With r²SCAN, we obtain for CaMgSn2O6 (R3) a hole effective mass in the heaviest direction of 7.30 m_e, an energy separation between the highest and second-highest valence bands at the VBM k-point of 0.20 eV, a smallest vertical gap to the next band up among states near the conduction band edge of 3.38 eV, a minimum VB1–VB2 splitting over states near the VBM of 0.02 eV, an energy separation between the CBM and the opposite-spin conduction band edge of 0.00 eV and a depth of the highest opposite-spin valence state below the valence band maximum of 0.00 eV.

Calculations on Cs2LiRhBr6 (P-3m1) with r²SCAN yield an ε_elec from r2SCAN of 3.65.

Calculations on TlInCl2 (Fm-3m) with r²SCAN with spin-orbit coupling yield a valence-band-edge spin splitting calculated with r²SCAN of 0.000 meV, a Rashba parameter at the VBM (r2SCAN) of 0.00 eV Å, a conduction-band-edge spin splitting calculated with r²SCAN of 0.000 meV, a r2SCAN Rashba coefficient α_R at the CBM of 0.00 eV Å and a valence-band-edge valley splitting calculated with r²SCAN of 0.000 meV.

With HSE06, we obtain for Sb4O5 (I-4m2) a calculated band gap of 2.97 eV.

Calculations on RhNb3Se6 (P6322) with r²SCAN yield a density ρ of 7.13 g/cm3, an energy above the lowest-energy combination of other phases of 26 meV atom⁻¹, a cohesive energy per atom of 4.91 eV atom⁻¹ and a density of states at the Fermi level of 0.45 per eV per atom.

Calculations on PrOs2Si2 (I4/mmm) with r²SCAN yield a ΔH_f of -0.75 eV atom⁻¹.

Calculations on Bi2TeBr (R-3m) with rev-vdW-DF2 yield a ΔH_f of -0.34 eV atom⁻¹.

With r²SCAN+rVV10, we obtain for K2TlCl3 (Cmmm) a ΔH_f of -1.91 eV atom⁻¹.

Calculations on AlNH2 (P3m1) with r²SCAN+rVV10 yield an atomic volume of 9.6 Å^3/atom.

With r²SCAN+rVV10, we obtain for double perovskite Ba2MgTeO6 a calculated minimum vertical gap between the valence and conduction bands of 2.96 eV.

With r²SCAN, we obtain for YMgIn (P-62m) an electron-phonon resistivity at 300 K of 35.6 micro-ohm cm.

With r²SCAN+rVV10, we obtain for HfWAs4 (Cm) a net magnetization of 0.00 μB/atom.

With r²SCAN+D4, we obtain for niobium oxide dibromide (C2/m) a density ρ of 4.83 g/cm3.

With r²SCAN+rVV10, we obtain for Ag2ZnCl4 (Pmn21) a ΔH_f of -0.96 eV atom⁻¹.

Calculations on Sr3As10P4 (P21/c) with r²SCAN, of the electrons alone, at long wavelengths yield a double refraction of 0.197 and a RI of 3.013.

Calculations on Gd3Rh2B2N3 (I4/mmm) with r²SCAN yield a ΔH_f of -1.35 eV atom⁻¹.

With r²SCAN, we obtain for NH4BI4 (I41/a) a net magnetization of 0.00 μB/atom.

Calculations on K2HfAs2O6 (R-3m) with r²SCAN yield a ΔH_f of -2.21 eV atom⁻¹.

With r²SCAN, we obtain for AgGaBr4 (I41/a) an electronic contribution to the dielectric constant of 3.59.

With r²SCAN+rVV10, we obtain for CsRbSn2Bi2 (P-6m2) a ΔH_f of -0.36 eV atom⁻¹.

Calculations on Ba2LaVO6 (Cmc21) with r²SCAN yield a ΔH_f of -3.21 eV atom⁻¹.

In the lab, SnSe (orthorhombic Pnma (layered, black-phosphorus-like)) shows a hole mass of 0.2 m_e (Shubnikov-de Haas oscillations). With r²SCAN, we obtain for β-tin selenide a hole effective mass in the heaviest direction of 0.50 m_e, an energy separation between the highest and second-highest valence bands at the VBM k-point of 1.10 eV, a smallest vertical gap to the next band up among states near the conduction band edge of 2.23 eV, a minimum VB1–VB2 splitting over states near the VBM of 0.96 eV and a r2SCAN-calculated average conduction-band effective mass parallel to the layers of 1.19 m_e.

With phonons alone in r²SCAN, at 300 K, we obtain for YNi3Be2 (P6/mmm) an electron MFP at 300 K from r²SCAN of 10.1 nm.

Calculations on Y2SiO4Se (Pbcm) with HSE06 yield a static dielectric constant ε_0 of 18.8.

Calculations on SrPdP (P-6m2) with PBEsol yield an atomic volume of 21.4 Å^3/atom.

Calculations on Li2CuP2 (I-4m2) with r²SCAN yield a highest Γ-point phonon frequency without LO–TO splitting of 528 cm⁻¹, a frequency of the lowest-lying optical mode of 128 cm⁻¹ and a root mean square phonon frequency ω_rms of 286 cm⁻¹.

Calculations on CaZrN2 (R-3m) with r²SCAN yield an elastic shear modulus of 133.5 GPa and a modulus of elasticity of 319 GPa.

With r²SCAN, we obtain for bismuth antimonate (P2/c) a net magnetization of 0.00 μB/atom.

Calculations on NaCl-type potassium hydride (start: r²SCAN) with G0W0@r²SCAN yield a smallest direct energy gap from single-shot GW with r²SCAN orbitals and eigenvalues of 6.32 eV and a ΔE_g (direct minus fundamental, G0W0 from r²SCAN) of 0.00 eV.

With PBEsol, Reuss's bound at 300 K, we obtain for KBa2BiO (P4/mmm) a Reuss lower bound on the bulk modulus at T = 300 K from GGA-PBEsol of 35 GPa.

Calculations on Rb2I6BrCl (P1) with r²SCAN+rVV10 yield a wavenumber of the lowest optical phonon at the Γ point of 19 cm⁻¹ and a maximum zone-center phonon frequency with LO-TO splitting of 187 cm⁻¹.

With r²SCAN+rVV10, we obtain for Sr3H4S5 (P-3m1) an atomic volume of 22.7 Å^3/atom.